Calculated properties

Task: estimate the r2SCAN result for orthorhombic Rb₂PbO₃ (Cmcm) (remark: doubtful: it includes the strain energy of another functional's geometry).
Answer: formation energy -1.38 eV atom⁻¹

Task: estimate the PBEsol result for monoclinic Sn₆TeS₂Se₃ (Cm).
Answer: formation energy -0.40 eV atom⁻¹

Task: estimate the LDA result for SrSO3 (P21/m) (remark: doubtful: it includes the strain energy of another functional's geometry).
Answer: formation energy -2.58 eV atom⁻¹
Experimentally, SrSO3 (phase not stated) has a formation enthalpy of -1177 kJ/mol (298 K).

Task: estimate the PBE+U result for orthorhombic Ag₅MnO₄ (Pmn2₁).
Answer: formation energy -0.60 eV atom⁻¹

Task: estimate the PBE result for monoclinic MgSnGe₂Sb₄ (Cm) (remark: doubtful: it includes the strain energy of another functional's geometry).
Answer: formation energy 0.09 eV atom⁻¹

Task: estimate the PBEsol result for rhombohedral ordered Cd₀.₂Zn₀.₈O (R3m).
Answer: formation energy -1.36 eV atom⁻¹

Task: estimate the WC result for hexagonal VWB₄ (P6̄m2) (remark: doubtful: it includes the strain energy of another functional's geometry).
Answer: formation energy -0.52 eV atom⁻¹

Task: estimate the PBEsol result for monoclinic Si₂GeP₄ (P2₁/m).
Answer: formation energy 0.14 eV atom⁻¹

Q: What does PET-OMAD-S+D3(BJ) (machine-learned potential) give for monoclinic ordered Cd₀.₅Zn₀.₅Cl₂ (C2/m)?
A: The formation energy is -1.17 eV atom⁻¹.

Task: estimate the MACE-MPA-0 (machine-learned potential) result for hexagonal GaTe (remark: doubtful: it includes the strain energy of another functional's geometry).
Answer: formation energy -0.39 eV atom⁻¹
In experiments on GaTe (C2/m), the formation enthalpy is -78 kJ/mol (298 K, calorimetry).

Task: estimate the r2SCAN result for ZnSe (P4/nmm) (remark: doubtful: it includes the strain energy of another functional's geometry).
Answer: formation energy -0.65 eV atom⁻¹
In experiments on ZnSe (F-43m), the formation enthalpy is -160 kJ/mol (298 K, thermochemical tables).

Task: estimate the PBEsol result for TiSiC2 (P3m1) (remark: doubtful: it includes the strain energy of another functional's geometry).
Answer: formation energy -0.13 eV atom⁻¹

Q: What does optB88-vdW give for cubic CoPtAl₂ (Fm3̄m)?
A: The formation energy is -0.78 eV atom⁻¹.

Q: What does MACE-MPA-0 (machine-learned potential) give for trigonal LaSc₂N₃ (P3̄m1)?
A: The formation energy is -1.64 eV atom⁻¹.

Task: estimate the PBE result for rhombohedral AgGaOTe (R3m) (remark: doubtful: it includes the strain energy of another functional's geometry).
Answer: formation energy -0.33 eV atom⁻¹

Task: estimate the PBE result for orthorhombic ordered NbAs₀.₅P₀.₅ (Imm2) (remark: doubtful: it includes the strain energy of another functional's geometry).
Answer: formation energy -0.85 eV atom⁻¹

Task: estimate the MACE-MPA-0 (machine-learned potential) result for tetragonal GeZrO₄ (P4̄m2).
Answer: formation energy -2.42 eV atom⁻¹

Task: estimate the revPBE+D3 result for GaAl5PAs5 (P3m1) (remark: doubtful: it includes the strain energy of another functional's geometry).
Answer: formation energy -0.24 eV atom⁻¹

Q: What does r²SCAN+D3(BJ) give for ZrSSe (P21/m)?
A: The formation energy is -1.72 eV atom⁻¹.

Task: estimate the PBE result for monoclinic ZrSi₃O₈ (Cm).
Answer: formation energy -2.61 eV atom⁻¹

Q: What does r²SCAN+rVV10 give for rhombohedral ordered Sn₀.₁Si₀.₉ (R3m) (remark: doubtful: it includes the strain energy of another functional's geometry)?
A: The formation energy is 0.08 eV atom⁻¹.

Q: What does r2SCAN give for SnGe2SiO8 (Pmm2)?
A: The formation energy is -2.06 eV atom⁻¹.

Q: What does PBEsol give for hexagonal ordered Ni₂Ge₀.₅Sn₀.₅ (P6̄m2)?
A: The formation energy is -0.23 eV atom⁻¹.

Q: What does SevenNet-0 (machine-learned potential) give for Hg2STe (Cm)?
A: The formation energy is -0.14 eV atom⁻¹.

Q: What does PET-OMat-S (machine-learned potential) give for orthorhombic Sn₄PbSi₃ (Pmm2)?
A: The formation energy is 0.20 eV atom⁻¹.

Task: estimate the SevenNet-0 (machine-learned potential) result for SiGa (I-4m2).
Answer: formation energy 0.25 eV atom⁻¹

Task: estimate the revPBE result for monoclinic In₃BN₄ (Pm) (remark: doubtful: it includes the strain energy of another functional's geometry).
Answer: formation energy 0.27 eV atom⁻¹

Q: What does PBE give for hexagonal Ho₂Ni₁₂As₇ (P6̄)?
A: The formation energy is -0.53 eV atom⁻¹.

Task: estimate the rev-vdW-DF2 result for GeSn2S3Se3 (P3m1).
Answer: formation energy -0.34 eV atom⁻¹

Q: What does PBE give for Li2CeAs2 (P-3m1)?
A: The formation energy is -0.99 eV atom⁻¹.

Task: estimate the LDA result for Cd3Zn3C2Te2 (Cmm2) (remark: doubtful: it includes the strain energy of another functional's geometry).
Answer: formation energy 0.54 eV atom⁻¹

Task: estimate the PET-OMat-S (machine-learned potential) result for hexagonal Ta₅P₆ (P6₃/mcm).
Answer: formation energy -0.55 eV atom⁻¹